At the r2SCAN+rVV10 level, K2GaAlSe4 [I-4] shows an enthalpy of formation of -1.2 eV atom⁻¹.
According to r2SCAN+rVV10, AlSiTe3 [P-31m, #162] has a number of electrons in occupied 3p states per Al atom of 1.9, a number of electrons in occupied 3p states per Si atom of 2.6, a number of electrons in occupied 5s states per Te atom of 1.7, an occupied Te 5s band center relative to the valence band maximum of -10.58 eV, a number of electrons in occupied 5p states per Te atom of 4.2 and an occupied Te 5p band center relative to the valence band maximum of -2.24 eV.
At the r2SCAN level, Mg2Pd5Pt5 [C2/m] shows an average Bader volume per Mg atom of 5.1 Å³, an average Bader volume per Pd atom of 15.8 Å³ and an average Bader volume per Pt atom of 18.5 Å³.
At the r2SCAN+U level, Ti3Mn5Ca5Sr3O24 [P1, #1] shows an atomic volume of 11 A^3/atom.
At the r2SCAN+U level, FrNiVF6 [Imma] shows a mean atomic spin moment of nickel including its induced spin density of 2 μB and a mean atomic spin moment of vanadium including its induced spin density of 2 μB.
At the r2SCAN+rVV10 level, orthorhombic Sb2Se3 shows a bulk modulus B_0 of 19 GPa. Measurements on Sb2Se3 (Pnma) find a bulk modulus of 30 GPa (powder, pressure-volume equation of state).
According to r2SCAN, Y10PtIn3 intermetallic [P63/mmc, #194] has a 4d-projected local density of states at the Fermi level per eV per yttrium atom of 0.70, a 5d-projected local density of states at the Fermi level per eV per platinum atom of 0.087, a 5s-projected local density of states at the Fermi level per eV per indium atom of 0.014 and a 5p-projected local density of states at the Fermi level per eV per indium atom of 0.31.
At the r2SCAN level, Ca2IrPtN [P4/mmm] shows a reflectivity at 450 nm of 55 %, a reflectivity at 550 nm of 59 %, a reflectivity at 633 nm of 59 % and a reflectivity at 650 nm of 60 %.